First-principles data

* BiSbO3 (Pna21), +1.5% uniaxial strain along [100]: r²SCAN lowest optical phonon at the zone centre (negative if imaginary) 34.48 cm⁻¹, mean electronic relative permittivity 4.939, long-wavelength refractive index (mean over directions) 2.222
* Ca1 O3 Sn1 (C2/m, No. 12): HSE06 calculated smallest direct gap 4.010 eV
* Co1 Si1 (Pnma, No. 62), under uniaxial strain of +1% in the [010] direction: SevenNet-0 (machine-learned potential) volume 12 Å³ per atom
* ordered PtSi$_{1.25}$Ge$_{0.75}$ (P$\bar{4}$3m, No. 215): r²SCAN density of states within about 0.4 eV of the Fermi level 0.312 states/eV per atom, highest zone-centre vibration of the computed cell 360.8 cm⁻¹, energy of mixing from PtSi2 and PtGe2 in the Fm-3m structure 25.11 meV/atom
* ordered In$_{0.5}$Ga$_{0.5}$N (R$\bar{3}$m, No. 166), ε$_{biax}$ = -0.8% in the (10$\bar{1}$0) plane: N12 calculated band gap 0.7 eV [observed: In0.5Ga0.5N (alloy, wurtzite, P63mc): band gap = 1.75 eV (film, 295 K, optical absorption)]
* Be2Zn3S4Se (I-4m2), +1.2% shear strain between [100] and [001]: PBEsol energy relative to the unstrained cell 0.441 meV/atom, shear stress 0.666 GPa
* Nb1 Re1 S3 Se1 (P3m1, No. 156): r2SCAN+D3(BJ) lowest optical phonon at the zone centre (negative if imaginary) 29.31 cm⁻¹
* Hf3 O8 Sr2 (C2/m, No. 12), 3 GPa: r²SCAN static permittivity 13
* In3 Ir2 (P$\bar{3}$m1, No. 164): LDA lowest optical phonon at the zone centre (negative if imaginary) 97.17 cm⁻¹
* ordered AgSi$_{0.5}$Sn$_{0.5}$ (P4/mmm, No. 123), in the Ag$_2$GaSn lattice: r²SCAN mean distance to the nearest neighbour 3.003 Å, mean distance from the Si site to its 12 nearest neighbours 3.016 Å
* SrIr2O6 (P-31m): BLYP net moment 0.1 μB per atom
* kesterite Cu$_2$ZnSnSe$_4$ (I$\bar{4}$, No. 82), under uniaxial strain of -1% in the [001] direction: HLE16 calculated band gap 0.6 eV [observed: unstrained Cu2ZnSnSe4 (kesterite, I-4): band gap = 1.05 eV (300 K, direct)]